{"formula": "AlGe2O6Ta", "sg": "Fm-3m", "xc": "MACE-MPA-0 (machine-learned potential)", "volume [Å³/atom]": 12}
{"formula": "Al4Ni3Pt", "sg": "P4/mmm", "case": "-1% biaxial strain in the (100) plane", "xc": "PBE", "volume [Å³/atom]": 13}
{"formula": "BaO6PbZr2", "sg": "P4/mmm", "case": "+2% uniaxial strain along [100]", "xc": "r2SCAN", "volume [Å³/atom]": 15}
{"formula": "OTi", "sg": "P-6m2", "xc": "GFN1-xTB (tight binding)", "volume [Å³/atom]": 10, "experiment": "OTi (Fm-3m): volume 9.11 Å³/atom (diffraction)"}
{"formula": "L12 Cu3Fe", "sg": "Pm-3m", "xc": "r2SCAN", "remark": "not the ground state", "volume [Å³/atom]": 12}
{"formula": "WTiC2", "sg": "P-6m2", "xc": "PBEsol", "volume [Å³/atom]": 12}
{"formula": "Hg3P4Zn3", "sg": "P-43m", "xc": "PBE", "volume [Å³/atom]": 22}
{"formula": "Na2Se4W", "sg": "P-62m", "xc": "MACE-MPA-0 (machine-learned potential)", "volume [Å³/atom]": 24}
{"formula": "FeLiNbO4", "sg": "Imma", "case": "spins ferromagnetic", "xc": "PBE", "volume [Å³/atom]": 12}
{"formula": "MoSi8W3", "sg": "C2/m", "case": "-1.5% uniaxial strain along [010]", "xc": "PBEsol", "volume [Å³/atom]": 13}
{"formula": "BiFe2O6Ti", "sg": "R3", "case": "-0.8% uniaxial strain along [0001]", "xc": "MACE-MPA-0 (machine-learned potential)", "volume [Å³/atom]": 12}
{"formula": "Si4Ti3W", "sg": "Pmm2", "xc": "PET-MAD-S 1.6 (machine-learned potential)", "volume [Å³/atom]": 15}
{"formula": "Co2PdPt3Si3", "sg": "Amm2", "xc": "PBEsol", "volume [Å³/atom]": 13}
{"formula": "TaVSe5", "sg": "Pm", "xc": "PBE+D3(BJ)", "volume [Å³/atom]": 27}
{"formula": "CdPSe3", "sg": "R-3", "case": "-2% biaxial strain in the (0001) plane", "xc": "r²SCAN+D3(BJ)", "volume [Å³/atom]": 24}
{"formula": "Al2GdMg", "sg": "Pnma", "xc": "PBE+U", "volume [Å³/atom]": 22}
{"formula": "Al3As2P", "sg": "I-4m2", "xc": "MACE-MPA-0 (machine-learned potential)", "volume [Å³/atom]": 22}
{"formula": "O6PbSrTi2", "sg": "P4/mmm", "case": "at 5 GPa", "xc": "revTPSS", "volume [Å³/atom]": 12}
{"formula": "SeZn", "sg": "P63mc", "xc": "r2SCAN", "volume [Å³/atom]": 23, "experiment": "SeZn (F-43m): volume 22.76 Å³/atom (diffraction)"}
{"formula": "HgTe2Zn", "sg": "R3m", "case": "+2.4% biaxial strain in the (0001) plane", "xc": "Stillinger-Weber (force field)", "volume [Å³/atom]": 32}
{"formula": "AlBNP", "sg": "Pmm2", "xc": "r²SCAN+rVV10", "volume [Å³/atom]": 16}
{"formula": "Hf4SSe6Te", "sg": "P3m1", "case": "-3% uniaxial strain along [1-100]", "xc": "PBE+D3(BJ)", "volume [Å³/atom]": 24}
{"formula": "TaSbS5", "sg": "I4mm", "xc": "PBEsol", "volume [Å³/atom]": 33}
{"formula": "LiNa2S6Sb3", "sg": "P2/m", "xc": "PBEsol", "volume [Å³/atom]": 21}